Computed values

ZrLi2RbCsSe4 (space group P2) by r²SCAN+D3(BJ) => mean atomic volume 30.3 Å^3/atom
zinc-blende ZnS (space group F-43m), +3% uniaxial strain along [110] by DFT (PBEsol) => mean atomic volume 19.5 Å^3/atom [experiment: unstrained ZnS (F-43m): volume = 19.84 Å³/atom (diffraction)]
SnAlSc (space group Cmcm) by WC => mean atomic volume 20.8 Å^3/atom
WTa (space group P4/nmm) by EAM (force field) => mean atomic volume 16.8 Å^3/atom
alpha-V2Zn3O8 by MACE-MPA-0 (machine-learned potential) => mean atomic volume 11.8 Å^3/atom
Zr2CN (space group I41/amd) by DFT (PBEsol) => mean atomic volume 12.3 Å^3/atom
PtCu4 (space group I4/m) by PET-OMAD-S (machine-learned potential) => mean atomic volume 12.2 Å^3/atom
Li2NaBrI2 (space group I4/mmm), at 2 GPa by MS1 => mean atomic volume 25.2 Å^3/atom
ZrSHCl (space group R3m), +2.4% uniaxial strain along [1-100] by r²SCAN+D3(BJ) => mean atomic volume 17.2 Å^3/atom
tetragonal scheelite NbLuO4 by hybrid DFT (HSE06) => mean atomic volume 12.0 Å^3/atom
RhPtMo2 (space group P4/mmm) by DFT (r2SCAN) => mean atomic volume 14.8 Å^3/atom
Si2MoWO10 (space group P-1) by DFT (r2SCAN) => mean atomic volume 12.5 Å^3/atom
TaTi7C4 (space group R3m) by r²SCAN+SOC => mean atomic volume 13.4 Å^3/atom
Ag3Pt (space group Pm-3m), -1% uniaxial strain along [001] by vdW-DF2 => mean atomic volume 19.1 Å^3/atom
Ga4CdAs4Te (space group R3m) by DFT (r2SCAN) => mean atomic volume 24.8 Å^3/atom
AlBNP (space group P3m1) by DFT (LDA) => mean atomic volume 11.2 Å^3/atom